Simulation summary

Measurements on CO2 (alpha-CO2 (cubic), Pa-3) find a highest zone-centre phonon of 2344 cm⁻¹ (film, 65 K, infrared transmission spectroscopy). With rVV10, we obtain for CO2 (Pnma) (under 4 GPa pressure) (remark: without LO-TO splitting) a highest optical phonon frequency at Γ of 2339 cm^-1.
With rVV10, we obtain for TaW3Se7Te (P3m1) a ΔEf of -0.4 eV atom⁻¹.
As measured, unstrained KTaO3 (perovskite, Pm-3m) has an electron mass of 0.8 m_e (density-of-states, Seebeck coefficient). Calculations on KTaO3 (Pm-3m) (-1% biaxial strain in the (110) plane) with GLLB-SC yield a me* of 0.51 m_e.
Calculations on KTP-type RbTiPO5 with DFT-r2SCAN yield a lowest q = 0 optical phonon frequency ν_opt (minus sign if imaginary) of 51.43 cm^-1.
With MACE-MPA-0 (machine-learned potential), we obtain for Mn7Fe (Fm-3m) an isotropic shear modulus μ (Hill approximation) of 61.53 GPa, an aggregate Young's modulus Y (VRH) of 159.4 GPa, a second-order elastic constant C11 of 164.6 GPa, a second-order elastic constant C12 of 112.2 GPa, a second-order elastic constant C44 of 107.7 GPa and a νH of 0.295.
Calculations on Ti6N6TeS2 (P-31m) with DFT-r2SCAN yield a lowest q = 0 optical phonon frequency ν_opt (minus sign if imaginary) of -143.5 cm^-1.
With DFT-r2SCAN, we obtain for Ga4AlP2As3 (Imm2) (+2.4% isotropic strain within the (010) plane) a directional harmonic mean hole mass ⟨1/mh*⟩⁻¹ of 0.185 m_e, a median of the energy distribution of optical transitions of 4.512 eV, an E_strain of 12.86 meV atom⁻¹ and a mean in-plane normal stress in the tension-positive convention of 3.935 GPa.
Calculations on CoCu6 (R-3m) with EAM (force field) yield a second-order elastic constant C44 of 43.16 GPa, a νH of 0.332, an aggregate compressional wave velocity VP of 4.792 km s⁻¹, a transverse wave speed cT in a polycrystalline solid of 2.401 km s⁻¹ and an elastic Debye temperature θD of 353.0 K.